r2SCAN meta-GGA run on Co4 Fe3 Pt3 (P3m1) finished: crystal density = 12.76 g/cm³, average nearest-neighbor distance ⟨dNN⟩ = 2.551 Å, lattice parameter a = 2.653 Å, cell length c = 21.10 Å, average nearest-neighbor distance at the 12-coordinate Pt site = 2.664 Å
HSE06+D3 run on C2H3As (Cmc21) finished: crystal density = 1.857 g/cm³, average nearest-neighbor distance ⟨dNN⟩ = 1.247 Å, lattice parameter a = 6.626 Å, unit-cell parameter b = 5.858 Å, cell length c = 9.398 Å, average distance from the As site to its first coordination shell = 1.654 Å
HSE06+D3 run on C6H17BiN2O5 (P-1) finished: crystal density = 2.467 g/cm³, average nearest-neighbor distance ⟨dNN⟩ = 1.137 Å, lattice parameter a = 7.049 Å, unit-cell parameter b = 9.086 Å, cell length c = 9.321 Å, average nearest-neighbor distance at the 4-coordinate Bi site = 1.987 Å
r2SCAN meta-GGA run on LiScPb2O6 (R3) finished: crystal density = 7.406 g/cm³, average nearest-neighbor distance ⟨dNN⟩ = 2.090 Å, lattice parameter a = 5.469 Å, average nearest-neighbor distance at the 6-coordinate Sc site = 2.128 Å
r2SCAN meta-GGA run on Al2 As4 Bi3 Ga5 (R3m) finished: crystal density = 5.933 g/cm³, average nearest-neighbor distance ⟨dNN⟩ = 2.530 Å, lattice parameter a = 4.215 Å, cell length c = 72.52 Å, average nearest-neighbor distance at the 4-coordinate Bi site = 2.675 Å
GGA-PBEsol run on As1 Fr1 Mn1 (P4/nmm) finished: crystal density = 6.445 g/cm³, average nearest-neighbor distance ⟨dNN⟩ = 2.838 Å, lattice parameter a = 4.177 Å, cell length c = 10.42 Å, average nearest-neighbor distance at the 4-coordinate As site = 2.489 Å
r2SCAN meta-GGA run on InAl3As2Bi2 (P3m1) finished: crystal density = 5.540 g/cm³, average nearest-neighbor distance ⟨dNN⟩ = 2.607 Å, lattice parameter a = 4.294 Å, cell length c = 14.33 Å, average nearest-neighbor distance at the 4-coordinate Bi site = 2.741 Å
r2SCAN meta-GGA run on Ti3AuIn2 (P4/mmm) finished: crystal density = 8.652 g/cm³, average nearest-neighbor distance ⟨dNN⟩ = 2.904 Å, lattice parameter a = 2.974 Å, cell length c = 12.37 Å, average distance from the Ti site to its first coordination shell = 3.000 Å
r2SCAN meta-GGA run on In2 Ir1 Mg4 Pd1 (P-6m2) finished: crystal density = 6.644 g/cm³, average nearest-neighbor distance ⟨dNN⟩ = 2.718 Å, lattice parameter a = 4.621 Å, cell length c = 8.454 Å, average nearest-neighbor distance at the 11-coordinate Pd site = 2.908 Å
r2SCAN meta-GGA run on Ru3 V2 Y1 (P4/mmm) finished: crystal density = 8.827 g/cm³, average nearest-neighbor distance ⟨dNN⟩ = 2.616 Å, lattice parameter a = 3.020 Å, cell length c = 10.19 Å, average nearest-neighbor distance at the 8-coordinate V site = 2.577 Å
r2SCAN meta-GGA run on S1 Sb1 (P63/mmc) finished: crystal density = 5.659 g/cm³, average nearest-neighbor distance ⟨dNN⟩ = 2.887 Å, lattice parameter a = 3.613 Å, cell length c = 7.987 Å, average nearest-neighbor distance at the 6-coordinate Sb site = 2.887 Å
r2SCAN meta-GGA run on F1 I1 Rb1 (I4/mmm) finished: crystal density = 4.208 g/cm³, average nearest-neighbor distance ⟨dNN⟩ = 2.659 Å, lattice parameter a = 4.175 Å, cell length c = 20.96 Å, average nearest-neighbor distance at the 5-coordinate Rb site = 2.916 Å
GGA-PBEsol run on Cs1 S3 Si1 (P-1) finished: crystal density = 3.119 g/cm³, average nearest-neighbor distance ⟨dNN⟩ = 2.410 Å, lattice parameter a = 6.170 Å, unit-cell parameter b = 6.974 Å, cell length c = 7.654 Å, average nearest-neighbor distance at the 5-coordinate Si site = 2.237 Å
HSE06 hybrid DFT run on Cu1 In1 Mn2 S4 (I-42m) finished: crystal density = 3.957 g/cm³, average nearest-neighbor distance ⟨dNN⟩ = 2.388 Å, lattice parameter a = 5.578 Å, cell length c = 11.23 Å, average nearest-neighbor distance at the 4-coordinate S site = 2.422 Å
r2SCAN meta-GGA run on Cs1 F4 Sb1 (C2) finished: crystal density = 4.223 g/cm³, average nearest-neighbor distance ⟨dNN⟩ = 2.162 Å, lattice parameter a = 7.972 Å, unit-cell parameter b = 4.954 Å, cell length c = 6.852 Å, conventional-cell β = 106.0 deg
r2SCAN meta-GGA run on Ti5Ga (Cmmm) finished: crystal density = 5.151 g/cm³, average nearest-neighbor distance ⟨dNN⟩ = 2.845 Å, lattice parameter a = 4.034 Å, unit-cell parameter b = 12.30 Å, cell length c = 4.014 Å, average nearest-neighbor distance at the 12-coordinate Ga site = 2.855 Å
r2SCAN meta-GGA run on Ga1 Rh1 V6 (Pm-3), -0.75% biaxial strain parallel to (110) finished: crystal density = 7.466 g/cm³, average nearest-neighbor distance ⟨dNN⟩ = 2.419 Å, smallest first-neighbour distance of gallium = 2.647 Å, longest Ga–X distance (X = first-shell neighbor) = 2.670 Å, out-of-plane strain ε⊥ for the (110) orientation = 0.673 %
GGA-PBEsol run on YPtPdIn (P63mc) finished: crystal density = 10.65 g/cm³, average nearest-neighbor distance ⟨dNN⟩ = 2.791 Å, lattice parameter a = 4.534 Å, cell length c = 8.849 Å, average nearest-neighbor distance at the 8-coordinate Y site = 2.986 Å
r2SCAN meta-GGA run on YInCu2Te4 (P2/m) finished: crystal density = 6.195 g/cm³, average nearest-neighbor distance ⟨dNN⟩ = 2.684 Å, lattice parameter a = 7.088 Å, unit-cell parameter b = 4.312 Å, cell length c = 7.409 Å, conventional-cell β = 95.32 deg
r2SCAN meta-GGA run on ordered Hg0.5Cd0.5Se0.5Te0.5 (R3m) finished: crystal density = 6.660 g/cm³, average nearest-neighbor distance ⟨dNN⟩ = 2.709 Å, lattice parameter a = 4.514 Å, cell length c = 22.02 Å, average nearest-neighbor distance at the 4-coordinate Cd site = 2.765 Å
HSE06 hybrid DFT run on Br1 H4 In1 Na2 O4 (P4/nmm) finished: crystal density = 3.074 g/cm³, average nearest-neighbor distance ⟨dNN⟩ = 1.427 Å, lattice parameter a = 7.921 Å, cell length c = 5.317 Å, average nearest-neighbor distance at the 4-coordinate Br site = 2.454 Å
GGA-PBEsol run on Cu1 Fe1 Ni4 (Pmmm) finished: crystal density = 9.197 g/cm³, average nearest-neighbor distance ⟨dNN⟩ = 2.458 Å, lattice parameter a = 2.463 Å, unit-cell parameter b = 3.502 Å, cell length c = 7.414 Å, average nearest-neighbor distance at the 12-coordinate Cu site = 2.477 Å
r2SCAN meta-GGA run on Ca3 Ge6 Mg1 (Pm) finished: crystal density = 3.632 g/cm³, average nearest-neighbor distance ⟨dNN⟩ = 2.636 Å, lattice parameter a = 6.719 Å, unit-cell parameter b = 4.299 Å, cell length c = 9.187 Å, conventional-cell β = 91.19 deg
GGA-PBEsol run on Ag4 Al1 Mg5 (P4/mmm) finished: crystal density = 5.341 g/cm³, average nearest-neighbor distance ⟨dNN⟩ = 2.862 Å
r2SCAN meta-GGA run on Ni1 Ti1 (R-3m) finished: crystal density = 6.402 g/cm³, average nearest-neighbor distance ⟨dNN⟩ = 2.538 Å, lattice parameter a = 2.888 Å, cell length c = 11.48 Å, minimum Ni–neighbor distance d_min = 2.538 Å [experimental value: Ni1 Ti1 (phase not stated): density 6.5 g/cm³]
r2SCAN meta-GGA run on Au1 Ir1 Mg4 Rh2 (R-3m) finished: crystal density = 9.477 g/cm³, average nearest-neighbor distance ⟨dNN⟩ = 2.660 Å, lattice parameter a = 4.412 Å, cell length c = 21.58 Å, average nearest-neighbor distance at the 8-coordinate Ir site = 2.669 Å
r2SCAN meta-GGA run on Cd1 Ga2 Ni6 (C2/m) finished: crystal density = 9.202 g/cm³, average nearest-neighbor distance ⟨dNN⟩ = 2.440 Å, lattice parameter a = 4.370 Å, unit-cell parameter b = 12.87 Å, cell length c = 4.386 Å, conventional-cell β = 118.0 deg
GGA-PBEsol run on Hg2Mg3S4Se (I-4m2) finished: crystal density = 4.648 g/cm³, average nearest-neighbor distance ⟨dNN⟩ = 2.481 Å, lattice parameter a = 4.131 Å, cell length c = 28.52 Å, average nearest-neighbor distance at the 4-coordinate Mg site = 2.487 Å
GGA-PBEsol run on Al1 Li2 Pd1 (F-43m) finished: crystal density = 4.446 g/cm³, average nearest-neighbor distance ⟨dNN⟩ = 2.614 Å, lattice parameter a = 6.037 Å, average nearest-neighbor distance at the 8-coordinate Pd site = 2.614 Å [experimental value: a = 6.033 Å (diffraction)]
r2SCAN meta-GGA run on Cd1 Hf6 Si1 Zn4 (Cmmm) finished: crystal density = 11.28 g/cm³, average nearest-neighbor distance ⟨dNN⟩ = 2.847 Å, lattice parameter a = 4.264 Å, unit-cell parameter b = 12.89 Å, cell length c = 7.893 Å, average nearest-neighbor distance at the 14-coordinate Hf site = 3.093 Å
r2SCAN meta-GGA run on Au1 Ba4 Co1 (C2/m) finished: crystal density = 4.903 g/cm³, average nearest-neighbor distance ⟨dNN⟩ = 3.043 Å, lattice parameter a = 16.77 Å, unit-cell parameter b = 4.547 Å, cell length c = 8.015 Å, conventional-cell β = 116.8 deg
HSE06+D3 run on C5H10N2O2 (C2/c) finished: crystal density = 1.519 g/cm³, average nearest-neighbor distance ⟨dNN⟩ = 1.164 Å, lattice parameter a = 9.741 Å, unit-cell parameter b = 7.686 Å, cell length c = 7.601 Å, conventional-cell β = 90.25 deg